Computed values

- PtCdInZn (P4mm): MACE-MPA-0 (machine-learned potential) (remark: without LO-TO splitting) highest optical phonon frequency at Γ 199 cm⁻¹
- AuCuSn2 (Pmma): PET-OMat-S (machine-learned potential) (remark: without LO-TO splitting) highest optical phonon frequency at Γ 191 cm⁻¹
- alpha-germanium(II) telluride, +2.25% biaxial strain in the (0001) plane, other dimensions held: PET-OMAD-S (machine-learned potential) (remark: without LO-TO splitting) highest optical phonon frequency at Γ 112 cm⁻¹ [measured: unstrained GeTe (rhombohedral, R3m): highest zone-centre phonon = 122 cm⁻¹ (A1 mode, Raman)]
- 2H-carborundum, -1.5% uniaxial strain along [0001]: DFT (r2SCAN) (remark: without LO-TO splitting) highest optical phonon frequency at Γ 872 cm⁻¹ [measured: unstrained SiC (3C (zinc blende), F-43m): highest zone-centre phonon = 797.5 cm⁻¹ (292 K, FTIR reflectance)]
- NbP (niobium monophosphide) (I41md), +1% biaxial strain in the (001) plane, other dimensions held: MACE-MPA-0 (machine-learned potential) (remark: without LO-TO splitting) highest optical phonon frequency at Γ 269 cm⁻¹ [measured: unstrained NbP (I41md): highest zone-centre phonon = 391 cm⁻¹ (single crystal, Raman at room temperature)]
- YRh2Si2 (I4/mmm), at 2 GPa: DFT (r2SCAN) (remark: without LO-TO splitting) highest optical phonon frequency at Γ 457 cm⁻¹
- HgZnS2 (R3m), at 6 GPa: Stillinger-Weber (force field) (remark: without LO-TO splitting) highest optical phonon frequency at Γ 481 cm⁻¹
- Sr2MgSn2O7 (P-421m): SevenNet-0 (machine-learned potential) (remark: without LO-TO splitting) highest optical phonon frequency at Γ 700 cm⁻¹
- SnSi3 (P-4m2), on the lattice of GeSi3: PET-OMat-S (machine-learned potential) (remark: without LO-TO splitting) highest optical phonon frequency at Γ 523 cm⁻¹
- SnCSi6 (R3m): PET-OMat-S (machine-learned potential) (remark: without LO-TO splitting) highest optical phonon frequency at Γ 567 cm⁻¹
- wurtzite cadmium(II) sulfide: DFT (r2SCAN) (remark: without LO-TO splitting) highest optical phonon frequency at Γ 295 cm⁻¹ [measured: CdS (F-43m): highest zone-centre phonon = 246 cm⁻¹ (film, 4.1 nm, 100 K, in situ resonant Raman)]
- Ga2TeSe, 2D sheet, +2% biaxial strain in its plane: MACE-MPA-0 (machine-learned potential) (remark: without LO-TO splitting) highest optical phonon frequency at Γ 253 cm⁻¹
- cubic double perovskite caesium silver indium bromide, at 6 GPa: DFT (PBEsol) (remark: without LO-TO splitting) highest optical phonon frequency at Γ 234 cm⁻¹
- CaEuTi2O6 (I-42m): MACE-MPA-0 (machine-learned potential) (remark: without LO-TO splitting) highest optical phonon frequency at Γ 757 cm⁻¹
- Sn5Si3 (R3m): PET-OMat-S (machine-learned potential) (remark: without LO-TO splitting) highest optical phonon frequency at Γ 326 cm⁻¹
- B2Te5 (I4/m): DFT (PBEsol) (remark: without LO-TO splitting) highest optical phonon frequency at Γ 633 cm⁻¹
- In3BN4 (Cm): DFT (LDA) (remark: without LO-TO splitting) highest optical phonon frequency at Γ 895 cm⁻¹
- RuPd (P4/mmm): DFT (PBEsol) (remark: without LO-TO splitting) highest optical phonon frequency at Γ 216 cm⁻¹
- zinc-blende boron nitride, -1.5% uniaxial strain along [111]: DFT (PBEsol) (remark: without LO-TO splitting) highest optical phonon frequency at Γ 1096 cm⁻¹ [measured: unstrained BN (zinc blende (cubic), F-43m): highest zone-centre phonon = 1056 cm⁻¹ (Raman scattering)]
- LaBiSc2O6 (R32): MACE-MPA-0 (machine-learned potential) (remark: without LO-TO splitting) highest optical phonon frequency at Γ 647 cm⁻¹
- KPb2PCl2 (P-6m2): DFT (PBE) (remark: without LO-TO splitting) highest optical phonon frequency at Γ 226 cm⁻¹
- CdI2, sheet, +3% biaxial strain in its plane: DFT (r2SCAN) (remark: without LO-TO splitting) highest optical phonon frequency at Γ 135 cm⁻¹
- Ru3NiSi4 (Pm): SevenNet-0 (machine-learned potential) (remark: without LO-TO splitting) highest optical phonon frequency at Γ 376 cm⁻¹
- MgNi4S6 (R-3): MACE-MPA-0 (machine-learned potential) (remark: without LO-TO splitting) highest optical phonon frequency at Γ 348 cm⁻¹